Simulation summary

Task: estimate the DFT-r2SCAN result for Li2MgHfO4 [P-4m2].
Answer: magnetic moment 0.00 Bohr magnetons per atom

Q: What does DFT-r2SCAN give for TiSi5O12 [C2]?
A: The magnetic moment is 0.00 Bohr magnetons per atom.

Q: What does DFT-r2SCAN give for Rb3BO3 [P21/c]?
A: The magnetic moment is 0.00 Bohr magnetons per atom.

Q: What does r²SCAN+rVV10 give for ZnInGaSnAs2P2 [P-421m]?
A: The magnetic moment is 0.00 Bohr magnetons per atom.

Q: What does r²SCAN+rVV10 give for RbClO4 [I41/amd]?
A: The magnetic moment is 0.00 Bohr magnetons per atom.

Q: What does r²SCAN+rVV10 give for W3Te3Se [R-3]?
A: The magnetic moment is 0.00 Bohr magnetons per atom.

Task: estimate the DFT-PBEsol result for Pd3Se [Cmcm].
Answer: magnetic moment 0.00 Bohr magnetons per atom

Task: estimate the r²SCANh result for K7SmIrTa7O24 [P1] (remark: 4f moments left out; the magnetic order is undecided).
Answer: magnetic moment 0.05 Bohr magnetons per atom

Q: What does DFT-r2SCAN give for BaPb2Ti2O7 [Imm2]?
A: The magnetic moment is 0.00 Bohr magnetons per atom.

Q: What does DFT-r2SCAN give for Ca3Y2GeS4 [Cm]?
A: The magnetic moment is 0.00 Bohr magnetons per atom.

Task: estimate the DFT-r2SCAN result for ordered ZrW1.25Mo0.75 [R-3m].
Answer: magnetic moment 0.00 Bohr magnetons per atom

Task: estimate the r²SCAN+rVV10 result for CsMgScSe2S [Cmcm].
Answer: magnetic moment 0.00 Bohr magnetons per atom

Q: What does r²SCANh give for AuTi2Ta(PO4)6 [R3]?
A: The magnetic moment is 0.00 Bohr magnetons per atom.

Q: What does DFT-r2SCAN give for ScIr7 [Fm-3m]?
A: The magnetic moment is 0.00 Bohr magnetons per atom.

Q: What does HSE06+D3 give for Ga2TeSe [Pmma]?
A: The magnetic moment is 0.00 Bohr magnetons per atom.

Task: estimate the DFT-r2SCAN result for Zr4CuAl7 [P-3m1].
Answer: magnetic moment 0.09 Bohr magnetons per atom

Q: What does DFT-r2SCAN give for VRu2Ir2 [C2/c]?
A: The magnetic moment is 0.00 Bohr magnetons per atom.

Q: What does r²SCAN+U give for Ag8Ru8O27 [P-4m2] (remark: the magnetic order is undecided)?
A: The magnetic moment is 0.42 Bohr magnetons per atom.

Task: estimate the DFT-r2SCAN result for CuCo2IrTe6 [P-31m].
Answer: magnetic moment 0.00 Bohr magnetons per atom

Task: estimate the r²SCANh result for Pt15TcS16 [C2/m].
Answer: magnetic moment 0.09 Bohr magnetons per atom

Q: What does rev-vdW-DF2 give for DyO(NO3) [Aem2] (remark: 4f moments left out)?
A: The magnetic moment is 0.00 Bohr magnetons per atom.

Task: estimate the HSE06+D3 result for CuC12As4N12F31 [P1].
Answer: magnetic moment 0.00 Bohr magnetons per atom

Task: estimate the DFT-r2SCAN result for L21 Co2NbGa.
Answer: magnetic moment 0.50 Bohr magnetons per atom
In the lab, Co2NbGa (Fm-3m) shows a saturation moment per atom of 0.4475 μB (10 K, magnetization).

Task: estimate the DFT-r2SCAN result for La3RhO7 [Cmcm] (remark: the magnetic order is undecided).
Answer: magnetic moment 0.18 Bohr magnetons per atom